First-principles data

Compound  Space group  Case  Method  Calculated band gap [eV]  expt.
intermetallic NiCuAl  P3m1, no. 156  -  DFT-PBE  0.00  -
PtZnSeTe  P4/mmm  +1.2% uniaxial strain along [110]  DFT-r2SCAN  0.00  -
ordered Al0.5Ga0.5Sb  P3m1, no. 156  -  GW (G0W0 from PBE)  0.74  -
ordered Ga0.625Al0.375N  Cm, no. 8  +2.4% biaxial strain in the (001) plane, other dimensions held  HSE06@PBE  3.37  -
YTaO4 (yttrium tantalate)  P-4m2, no. 115  -  DFT-HSE06  3.91  YTaO4 (phase not stated): optical gap = 5.0 eV (luminescence excitation spectrum)
rock-salt PbTe  Fm-3m  -  GW (G0W0 from PBE)  1.09  band gap = 0.3 eV (298 K)
ordered Hf0.75Zr0.25O2  P-43m, no. 215  -  PBE0  6.69  -
ZnBa2TeO6  Fm-3m, no. 225  +2% biaxial strain in the (001) plane  HSE06@PBE  2.27  unstrained ZnBa2TeO6 (12-layer polytype, R-3m): band gap = 3.52 eV (powder, UV-visible absorption)
SbSCl  Pnma  on the lattice of SbSBr  PBE+D3(BJ)  1.58  -
Cd4ZnTe5  Imm2  -4.5% biaxial strain in the (001) plane  optB88-vdW  0.54  Cd0.8Zn0.2Te (alloy, F-43m): optical gap = 1.57 eV (300 K, transmission cut-on energy, optical transmission)
ordered Mg0.5Zn0.5O  P-4m2, no. 115  +4.5% shear strain between [100] and [001]  DFT (LDA)  2.03  Mg0.5Zn0.5O (alloy): band gap = 4.5 eV (film, metastable solid solution)
WSeS (tungsten sulfoselenide)  -  2D sheet, +2.25% uniaxial strain along a shortest lattice vector, other dimensions held  LAK  1.70  -